| Crystal | Space group | Case | Theory | Calculated band gap [eV] | measured |
|---|---|---|---|---|---|
| YIrBi | P-62m | (10-10) surface, 19.7 Å film | r2SCAN+SOC | 0.00 | - |
| SbBO3 | P-1 | - | MVS | 3.54 | - |
| tetragonal NbRu₃ | I4/mmm | - | r2SCAN+SOC | 0.00 | NbRu3 (phase not stated): band gap = 0 eV (a metal, no gap) |
| hexagonal KLuO₂ | P6₃/mmc | (112̄0) surface plane, slab thickness = 5.0 Å | optPBE-vdW | 1.19 | - |
| TiRuRhZn | - | film with its surfaces parallel to the (110) planes, ~9 Å thick, outermost Rh replaced by Co | r²SCAN | 0.00 | - |
| monoclinic SnI₂O₆F₂ | P2₁ | isolated sheet, 2 layers thick | rVV10 | 2.89 | bulk SnI2O6F2 (P21): band gap = 4.08 eV |
| Ba6In4O10TeSe | I4/mmm | - | HSE06 | 1.06 | - |
| rutile-type silica | - | (001) surface plane, slab thickness = 9.4 Å | r2SCAN+D3(BJ) | 3.41 | bulk SiO2 (P42/mnm): optical gap = 8.75 eV (single crystal, 290 K, optical absorption threshold) |
| tetragonal PtCu₈ | I4/mmm | (001) surface plane, slab thickness = 3.6 Å | PBEsol | 0.00 | - |
| Rb2PbSnGeSe4 | Cm | - | PBE0-1/3 | 2.34 | - |
| cubic Na₃NbSe₄ | I4̄3m | (001) surface plane, slab thickness = 18.4 Å | HSE06 | 2.15 | - |
| tetragonal Zr₂AuAg | P4mm | (110) surface plane, slab thickness = 7.4 Å | PBEsol | 0.00 | - |
| orthorhombic YPd₂Si | Pnma | (100) surface plane, slab thickness = 7.3 Å | r2SCAN+SOC | 0.00 | - |
| Y3Pd2Ga | P4/mmm | - | PBEsol+DMFT | 0.00 | - |
| hexagonal Ni₃InBi | P6̄m2 | (112̄0) surface plane, slab thickness = 6.4 Å | r²SCAN | 0.00 | - |
| Mo2O3 | - | (10-11) film, about 10 Å thick, with S for the outermost O | HSE06 | 0.00 | - |
| tetragonal ordered RhIn₀.₂₅Al₀.₇₅ | P4/mmm | - | r²SCAN | 0.00 | - |
| rhombohedral Bi₂SSe₂ | R3m | - | LDA | 0.62 | - |
| tetragonal MgZrSb | I4/mmm | (001) surface plane, slab thickness = 22.1 Å | HSE06 | 0.00 | - |
| MgSc₃Zn | - | film with its surfaces parallel to the (010) planes, ~10 Å slab cut parallel to {001} of the tetragonal parent structure, with Lu occupying the outermost Sc sites | HSE06 | 0.00 | - |
| RuAgCu₂ | - | film with its surfaces parallel to the (112̄0) planes, ~8 Å thick, outermost Ag replaced by Pt | HSE06 | 0.00 | - |
| monoclinic Ni₃Si₄ | C2/m | - | PBEsol | 0.00 | - |
| rhombohedral potassium lanthanum sulfide | R3̄m | (112̄0) surface plane, slab thickness = 6.4 Å | r²SCAN | 2.30 | KLaS2 (R-3m): optical gap = 3.82 eV (at room temperature, from the photoluminescence excitation spectrum, on a lightly Eu-doped single crystal) |
| tetragonal Co₄AlB | I422 | - | vdW-DF | 0.00 | - |